Formula	Space group	Case	Theory	Remark	Result	observed
hexagonal Nd3Ga3Ge2O10S3	P-62c	-	vdW-DF-cx	-	unit-cell parameter a 10.029 Å; lattice parameter c 7.328 Å	a = 10.016, c = 7.337 Å (hexagonal, single crystal)
CsMnBr3	P63/mmc	-	r2SCAN+D3	-	heat of formation -1.6 eV atom⁻¹	-
rock-salt TiN	Fm-3m	-	RPBE	without LO-TO splitting	maximum zone-center phonon frequency (no LO-TO splitting) 488 cm⁻¹	-
smithsonite (ZnCO3)	-	-	GGA-PBEsol	-	unit-cell parameter a 4.656 Å; lattice parameter c 14.905 Å	a = 4.66, c = 15.02 Å (smithsonite)
defect chalcopyrite HgIn2Te4	I-4	-	r2SCAN+D4	-	unit-cell parameter a 6.311 Å; lattice parameter c 12.497 Å	a = 6.186, c = 12.37 Å (defect chalcopyrite, 298 K, structure assignment uncertain)
tetragonal BiCuOSe	P4/nmm	-	HSE06+D3	-	characteristic Debye temperature Θ 294 K	Debye temperature = 243 K (polycrystal, from elastic constants, from ultrasonic speeds of sound)
rock-salt CaS	-	-	revPBE	-	static relative permittivity 13	static permittivity = 9.3
orthorhombic PrScO3	-	-	HSE	4f levels left out	theoretical direct gap E_g^dir 6.11 eV	band gap = 4.74 eV
V2GeC MAX phase	-	-	vdW-DF2	-	mean atomic volume 13 Å³/atom	-
monoclinic RbPb2Cl5 (rubidium lead chloride)	P21/c	on the r2SCAN+rVV10 structure	G0W0@PBE	-	theoretical direct gap E_g^dir 5.48 eV	band gap = 4.83 eV (monoclinic)
CuAl2O4 spinel	-	-	SCAN	-	heat of formation -2.6 eV atom⁻¹	formation enthalpy = -1824 kJ/mol, or -2.701 eV/atom (powder, DSC of the reaction with CO)
orthorhombic CsCu2I3 (cesium copper iodide)	Cmcm	-	HSE06+D3	-	theoretical bandgap 3.3 eV	-